Calculated properties

Formula & Space group & Case & experiment & Functional & Remark & Result \\
\hline
Hf3Tc2Pd & P4/mmm & - & - & DFT (r2SCAN) & - & net moment 0.00 μB per atom \\
Mn$_{6}$ZnGeN$_{2}$ & P4/mmm & - & - & DFT (r2SCAN) & - & density 6.52 g/cm³; energy above competing phases 6 meV/atom; cohesive energy 3.81 eV/atom; states at Fermi level 0.36 per eV per atom \\
RbBaVS4 & P21/m & - & - & evGW0 from r²SCAN & - & least direct gap by evGW0 3.51 eV \\
Nb$_{3}$SiTe$_{6}$ & Pnma & (0 1 0) facet & - & r²SCAN+D4 & - & work function 4.93 eV \\
Sr$_{2}$Rh$_{2}$Si & C2/c & (1 0 0) facet & - & DFT (r2SCAN) & - & work function 2.72 eV \\
ZnIn$_{2}$SnO$_{6}$ & Ibca & - & - & hybrid DFT (HSE06) & - & calculated least direct gap 2.65 eV \\
Mg$_{2}$NiNb$_{2}$O$_{8}$ & C2/c & - & - & DFT (r2SCAN) & the magnetic order is undecided & net moment 0.15 μB per atom \\
half-Heusler YPtSb & - & - & - & r²SCAN+rVV10 & - & density 9.54 g/cm³; energy above competing phases -163 meV/atom; cohesive energy 5.74 eV/atom \\
Ba2Hf3O8 & C2/m & interstitial Cu & - & DFT (r2SCAN) & - & change of the cell's net moment with one Cu atom added 0.00 μB \\
CdBeSe$_{2}$ & Pna2$_{1}$ & (1 2 0) facet & - & DFT (r2SCAN) & - & surface energy 0.39 J/m² \\
Ag$_{16}$In$_{15}$SbSe$_{16}$S$_{16}$ & C2 & - & - & HSEsol & - & density 5.44 g/cm³; energy above competing phases 19 meV/atom \\
Mg$_{2}$NbN$_{3}$ & C2/c & (1 3 -3) facet & - & DFT (r2SCAN) & - & surface energy 1.17 J/m² \\
VMoO$_{2}$ & R-3m & - & - & DFT (r2SCAN) & - & energy of formation -1.75 eV per atom \\
chalcopyrite ZnSiP2 & I-42d & - & band gap 2.1 eV (chalcopyrite, earlier experiments on single crystals) & hybrid DFT (HSE06) & - & calculated band gap 1.96 eV \\
matlockite-type PbIF & - & - & - & r²SCAN+rVV10 & - & energy of formation -1.69 eV per atom \\
DyPdGa2 & Cmcm & - & - & DFT (r2SCAN) & - & volume 18.2 Å³ per atom \\